Simulation summary

Compound & Space group & System & Theory & Remark & Result & experiment \\
\hline
Hg6S2Se3Te & P3m1 & - & PET-MAD-S 1.6 (machine-learned potential) & - & elastic constant C44 11.12 GPa; Poisson's ratio (Hill average) 0.368; longitudinal speed of sound in a polycrystal 2.904 km/s; transverse speed of sound in a polycrystal 1.328 km/s; elastic Debye temperature 144.3 K & - \\
ordered Sr$_{0.5}$Ca$_{0.5}$S & #166 & - & MACE-MPA-0 (machine-learned potential) & - & elastic constant C44 41.38 GPa; Poisson's ratio (Hill average) 0.230; longitudinal speed of sound in a polycrystal 5.712 km/s; transverse speed of sound in a polycrystal 3.384 km/s; elastic Debye temperature 378.8 K & - \\
TaBGe2 & P3m1 & - & PET-OMat-S (machine-learned potential) & - & elastic constant C44 31.13 GPa; Poisson's ratio (Hill average) 0.333; longitudinal speed of sound in a polycrystal 4.188 km/s; transverse speed of sound in a polycrystal 2.093 km/s; elastic Debye temperature 269.6 K & - \\
RbPb2AsBr2 & P-6m2 & - & DFT-PBE & - & elastic constant C44 14.81 GPa; Poisson's ratio (Hill average) 0.299; longitudinal speed of sound in a polycrystal 2.674 km/s; transverse speed of sound in a polycrystal 1.431 km/s; elastic Debye temperature 145.8 K & - \\
TiVCN & #123 & - & SevenNet-0 (machine-learned potential) & - & elastic constant C44 86.60 GPa; Poisson's ratio (Hill average) 0.339; longitudinal speed of sound in a polycrystal 8.611 km/s; transverse speed of sound in a polycrystal 4.250 km/s; elastic Debye temperature 669.3 K & - \\
TaErC$_{2}$ & #166 & - & SevenNet-0 (machine-learned potential) & - & elastic constant C44 112.7 GPa; Poisson's ratio (Hill average) 0.280; longitudinal speed of sound in a polycrystal 5.276 km/s; transverse speed of sound in a polycrystal 2.916 km/s; elastic Debye temperature 410.3 K & - \\
Hf$_{2}$Ti$_{3}$C$_{2}$N$_{3}$ & #160 & - & PET-OMat-S (machine-learned potential) & - & elastic constant C44 170.7 GPa; Poisson's ratio (Hill average) 0.228; longitudinal speed of sound in a polycrystal 7.371 km/s; transverse speed of sound in a polycrystal 4.377 km/s; elastic Debye temperature 653.2 K & - \\
KBa2Ta3O9 & P-3m1 & - & MACE-MPA-0 (machine-learned potential) & - & elastic constant C44 97.52 GPa; Poisson's ratio (Hill average) 0.283; longitudinal speed of sound in a polycrystal 5.900 km/s; transverse speed of sound in a polycrystal 3.243 km/s; elastic Debye temperature 448.8 K & - \\
HfSiS & P4/nmm & - & DFT-r2SCAN & - & elastic constant C44 98.20 GPa; Poisson's ratio (Hill average) 0.216; longitudinal speed of sound in a polycrystal 5.848 km/s; transverse speed of sound in a polycrystal 3.518 km/s; elastic Debye temperature 453.9 K & - \\
potassium manganese oxide (KMnO2) & I-42d & - & PET-OMat-S (machine-learned potential) & - & elastic constant C44 23.72 GPa; Poisson's ratio (Hill average) 0.305; longitudinal speed of sound in a polycrystal 4.749 km/s; transverse speed of sound in a polycrystal 2.517 km/s; elastic Debye temperature 333.0 K & - \\
Al$_{3}$Ir$_{2}$Mn$_{3}$ & #187 & - & SevenNet-0 (machine-learned potential) & - & elastic constant C44 31.70 GPa & - \\
Ge$_{3}$S$_{2}$Se & #164 & - & DFT-PBEsol & - & elastic constant C44 73.84 GPa; Poisson's ratio (Hill average) 0.202; longitudinal speed of sound in a polycrystal 5.250 km/s; transverse speed of sound in a polycrystal 3.209 km/s; elastic Debye temperature 389.8 K & - \\
WSiO4 & I41md & - & MACE-MPA-0 (machine-learned potential) & - & elastic constant C44 83.29 GPa; Poisson's ratio (Hill average) 0.339; longitudinal speed of sound in a polycrystal 6.443 km/s; transverse speed of sound in a polycrystal 3.178 km/s; elastic Debye temperature 490.3 K & - \\
hcp Ru & P63/mmc & - & EAM (force field) & - & elastic constant C44 199.8 GPa; Poisson's ratio (Hill average) 0.316; longitudinal speed of sound in a polycrystal 7.604 km/s; transverse speed of sound in a polycrystal 3.946 km/s; elastic Debye temperature 551.2 K & C44 189.1 GPa, Poisson's ratio 0.25 (hcp), longitudinal speed of sound 6.78 km/s (single crystal, 295 K), transverse speed of sound 3740 m/s (hcp), Debye temperature 600 K (hexagonal) \\
Sn$_{2}$GeSiO$_{6}$ & #146 & - & MACE-MPA-0 (machine-learned potential) & - & elastic constant C44 7.16 GPa; Poisson's ratio (Hill average) 0.284 & - \\
Zr4InAlN2 & P-6m2 & - & PET-OMAD-S (machine-learned potential) & - & elastic constant C44 86.11 GPa & - \\
Al$_{7}$Rh$_{3}$MoW & #149 & - & MACE-MPA-0 (machine-learned potential) & - & elastic constant C44 72.39 GPa; Poisson's ratio (Hill average) 0.318; longitudinal speed of sound in a polycrystal 5.797 km/s; transverse speed of sound in a polycrystal 2.994 km/s; elastic Debye temperature 407.4 K & - \\
ω-Ta & #191 & - & DFT-PBEsol & - & elastic constant C44 -6.03 GPa & - \\
ordered Ga$_{0.8}$Al$_{0.2}$N & #82 & - & MACE-MPA-0 (machine-learned potential) & - & elastic constant C44 151.0 GPa; Poisson's ratio (Hill average) 0.238; Vickers hardness (empirical estimate) 14.98 GPa; longitudinal speed of sound in a polycrystal 7.286 km/s; transverse speed of sound in a polycrystal 4.269 km/s; elastic Debye temperature 624.9 K & - \\
Ni$_{3}$Pt$_{3}$Fe$_{2}$ & #99 & - & EAM (force field) & - & elastic constant C44 97.02 GPa; Poisson's ratio (Hill average) 0.370; longitudinal speed of sound in a polycrystal 4.169 km/s; transverse speed of sound in a polycrystal 1.895 km/s; elastic Debye temperature 276.3 K & - \\
Sn2GeSeTe2 & P-3m1 & - & DFT (LDA) & doubtful & elastic constant C44 59.98 GPa; Poisson's ratio (Hill average) 0.233; longitudinal speed of sound in a polycrystal 4.064 km/s; transverse speed of sound in a polycrystal 2.397 km/s; elastic Debye temperature 261.8 K & - \\
Hf6C5N & P-3m1 & - & SevenNet-0 (machine-learned potential) & - & elastic constant C44 160.4 GPa; Poisson's ratio (Hill average) 0.266; longitudinal speed of sound in a polycrystal 5.876 km/s; transverse speed of sound in a polycrystal 3.317 km/s; elastic Debye temperature 474.4 K & - \\
wurtzite InP & - & - & PET-MAD-S 1.6 (machine-learned potential) & - & elastic constant C44 24.47 GPa & - \\
rutile GeO$_{2}$ & #136 & on the lattice of VO2 & PET-OMat-S (machine-learned potential) & doubtful: it relaxed to a cell whose proportions differ from the given one's by over 8% & elastic constant C44 111.1 GPa; Poisson's ratio (Hill average) 0.227; longitudinal speed of sound in a polycrystal 7.175 km/s; transverse speed of sound in a polycrystal 4.263 km/s; elastic Debye temperature 645.8 K & unstrained GeO2 (P42/mnm): C44 161.5 GPa (single crystal, ultrasonics); unstrained GeO2 (rutile, P42/mnm): Poisson's ratio 0.256 (293 K, Hill average of single-crystal elastic constants, ultrasonic pulse), longitudinal speed of sound 8.56 km/s (298 K), transverse speed of sound 4.9 km/s (298 K), Debye temperature 773.3 K (293 K, from elastic constants, Hill average of single-crystal elastic constants, ultrasonic pulse) \\
NiPtFe$_{2}$ & #160 & - & MACE-MPA-0 (machine-learned potential) & - & elastic constant C44 43.50 GPa; Poisson's ratio (Hill average) 0.370; longitudinal speed of sound in a polycrystal 4.505 km/s; transverse speed of sound in a polycrystal 2.047 km/s; elastic Debye temperature 292.0 K & - \\
SnPt$_{2}$Fe$_{2}$Sb & #160 & - & PET-OMat-S (machine-learned potential) & - & elastic constant C44 23.29 GPa & - \\
Ga5Al5C6P2 & P3m1 & - & MACE-MPA-0 (machine-learned potential) & - & elastic constant C44 46.47 GPa & - \\
ordered In$_{0.5}$Al$_{0.5}$N & #156 & - & PET-MAD-S 1.6 (machine-learned potential) & - & elastic constant C44 68.84 GPa; Poisson's ratio (Hill average) 0.290; Vickers hardness (empirical estimate) 12.62 GPa; longitudinal speed of sound in a polycrystal 7.182 km/s; transverse speed of sound in a polycrystal 3.907 km/s; elastic Debye temperature 553.6 K & - \\
AgCo$_{3}$ & #187 & - & PET-OMat-S (machine-learned potential) & - & elastic constant C44 41.65 GPa; Poisson's ratio (Hill average) 0.336; longitudinal speed of sound in a polycrystal 4.922 km/s; transverse speed of sound in a polycrystal 2.449 km/s; elastic Debye temperature 350.7 K & - \\
SnZrBa$_{2}$O$_{6}$ & #123 & - & MACE-MPA-0 (machine-learned potential) & - & elastic constant C44 77.29 GPa & - \\
PbTa$_{3}$S$_{6}$ & #193 & - & MACE-MPA-0 (machine-learned potential) & - & elastic constant C44 20.46 GPa; Poisson's ratio (Hill average) 0.289; longitudinal speed of sound in a polycrystal 4.042 km/s; transverse speed of sound in a polycrystal 2.200 km/s; elastic Debye temperature 258.8 K & - \\
In2MnFeO6 & P-6m2 & - & PET-OMat-S (machine-learned potential) & - & elastic constant C44 80.85 GPa; Poisson's ratio (Hill average) 0.330; longitudinal speed of sound in a polycrystal 6.397 km/s; transverse speed of sound in a polycrystal 3.225 km/s; elastic Debye temperature 467.2 K & - \\